1. W-Au compound WAu4 (I4/m, #87), [100] axis strained by +2%, remaining dimensions unchanged: DFT (r2SCAN) mean nearest-neighbour distance 2.838 Å, shortest W nearest-neighbour distance 2.850 Å, longest W bond length in the first coordination shell 2.910 Å
2. Ge7Sn (P-43m, #215): GFN1-xTB (tight binding) volume per atom 25.2 Å³ per atom
3. CuAsTe (Pbcn), on the lattice of CuAsSe: hybrid DFT (HSE06) theoretical band-gap energy 0.00 eV
4. Nb-Ga compound Nb2Ga3 (Cmcm, #63): SevenNet-0 (machine-learned potential) (remark: without LO-TO splitting) highest Γ-point phonon frequency 298 cm-1
5. Pt-Au compound Pt2Au3 (I4/mmm, #139): DFT (PBEsol) volume per atom 16.2 Å³ per atom
6. Co-Ni-Ga compound CoNi6Ga (P4/mmm, #123): hybrid DFT (HSE06) theoretical band-gap energy 0.00 eV
7. Co3BSn (Pm-3m, #221): LAK DOS within ~0.2 eV of EF 0.745 states/eV per atom
8. CaRhO6Br (P312, #149), under biaxial strain of +2.4% in the (0001) plane: hybrid DFT (HSE06) theoretical direct gap Eg,dir 2.669 eV, E_strained − E_unstrained 14.61 meV/atom, mean in-plane stress (negative in compression) 8.137 GPa
9. Al2TeSe (P3m1): rev-vdW-DF2 formation energy -0.53 eV per atom
10. lanthanum zinc antimonide La2ZnSb4 (P-4m2, #115): DFT (r2SCAN) density 6.812 g/cm^3, mean nearest-neighbour distance 2.983 Å, cell parameter a 4.415 Å, lattice constant c 10.38 Å, mean distance between the lanthanum site and the 10 closest atoms 3.366 Å
11. magnesium bismuth oxide MgBi2O4 (C2/m, #12), at 3 GPa: DFT (r2SCAN) hole effective mass (harmonic mean over directions) 0.891 mₑ
12. CuAl2-type FeSn2, ε_biax = -2.4% in the (001) plane, all other strains zero: r2SCAN+rVV10 DOS within ~0.2 eV of EF 0.433 states/eV per atom, DOS spin polarization near EF -9.11 %, highest spin magnetic moment among all atomic sites 2.141 μ_B [measured: unstrained FeSn2 (I4/mcm): ordered moment 1.7 μB (for Fe, 5 K, magnetic structure in MAGNDATA)]
13. Y2ReRu2 (Immm): DFT-LDA formation energy -0.20 eV per atom
14. SrMg2Sb2O8 (P-3, #147): DFT (PBEsol) formation energy -2.02 eV per atom
15. PdPt5 (C2/m), -2.25% uniaxial strain along [010]: DFT (PBEsol) DOS within ~0.2 eV of EF 1.739 states/eV per atom, E_strained − E_unstrained 6.314 meV/atom, uniaxial stress (tension positive) -6.636 GPa
16. NaAgBaFeV2O8 (P3m1, #156), under biaxial strain of +1% in the (0001) plane: DFT (r2SCAN) volume per atom 13.1 Å³ per atom